Computed values

[PET-OMat-S (machine-learned potential)] Zr5C2N3 (space group C2/m): ΔH_f = -1.50 eV atom⁻¹
[PBEsol] ZrCo2 (space group Fd-3m): ΔH_f = -0.37 eV atom⁻¹ [experimental value: formation enthalpy -107 kJ/mol (298 K, direct synthesis calorimetry)]
[PBE] LaLuO2S (space group P3m1): ΔH_f = -2.78 eV atom⁻¹
[PET-MAD-S 1.6 (machine-learned potential)] ordered KAgSe0.5Te0.5 (space group P4mm): ΔH_f = -0.78 eV atom⁻¹
[PBEsol] LaMn2Li3 (space group P6/mmm) (remark: not the ground state): ΔH_f = 0.37 eV atom⁻¹
[MACE-MPA-0 (machine-learned potential)] AuAlOSe (space group R3m) (remark: doubtful: it includes the strain energy of another functional's geometry): ΔH_f = -1.14 eV atom⁻¹
[PBE+SOC] Al4P3As (space group Amm2) (remark: doubtful: it includes the strain energy of another functional's geometry): ΔH_f = -0.60 eV atom⁻¹
[RPBE] ordered Cd0.25Hg0.25Mg0.5Se (space group Pmm2): ΔH_f = -0.77 eV atom⁻¹